Calculated properties

Calculations on B4AsP3 (space group P-43m) with DFT (LDA) yield an E_form of -0.3 eV atom⁻¹.
With DFT (r2SCAN), we obtain for BaScSe2 (space group R-3m) a density of states N(E) averaged over approximately E_F ± 0.2 eV of 0.506 states/eV per atom, a mean Fermi velocity ⟨v_F⟩ of 4.695 10⁵ m/s, a ħω_p (directional average) of 3.768 eV, an ab-plane unscreened plasma frequency of 3.850 eV, a Drude ħω_p (c-axis component) of 3.600 eV and a bulk resistivity × MFP, directional mean of 18.97 10⁻¹⁶ Ω m².
Calculations on CsGeSbBr6 (space group P312) with DFT (PBEsol) yield a bulk modulus B_0 of 12 GPa.
Calculations on Mg4CdZnO6 (space group P-3m1) with HLE16 yield a one-third of the trace of the high-frequency dielectric tensor of 3.309, a polarization-averaged long-wavelength refractive index of 1.819 and a birefringence (n_e − n_o) of 0.011.
Calculations on WRuIr2 (space group Cmcm) with DFT (PBEsol) yield a lattice parameter a of 5.447 Å, a b-axis lattice constant of 9.511 Å, a c of 4.360 Å, a mass density of 19.68 g/cm3 and a nearest-neighbor distance averaged over all atoms of 2.684 Å.
With DFT (LDA), we obtain for NaZnP (space group P63/mmc) a direction-averaged hole mass m_h (harmonic mean) of 0.205 m_0.
Calculations on LaNiGa5 (space group P4/mmm) with HSE03 yield a bulk modulus B_0 of 78 GPa.
Calculations on K2ScInO4 (space group P2/m) with DFT (r2SCAN) yield an E_form of -2.4 eV atom⁻¹.
With hybrid DFT (HSE06), we obtain for Ba2CaS3 (space group Immm) a calculated electronic band gap of 3.1 eV.
With DFT (LDA), we obtain for Mg4P2O (space group I4/mmm) a G_Hill of 59.89 GPa, a Young's modulus (Voigt–Reuss–Hill average) of 147.8 GPa, an elastic modulus C11 of 186.7 GPa, an elastic modulus C12 of 29.27 GPa and an elastic modulus C13 of 57.43 GPa.
Calculations on Rb2GaAlO4 (space group I-4) with TM yield a calculated electronic band gap of 3.7 eV.
With DFT (r2SCAN), we obtain for Tl3AsSe3 (space group R3m) (at 1 GPa) an atomic volume of 29 Å3/atom. When Tl3AsSe3 (R3m) at ambient pressure is measured, the volume is 28.50 Å³/atom (diffraction).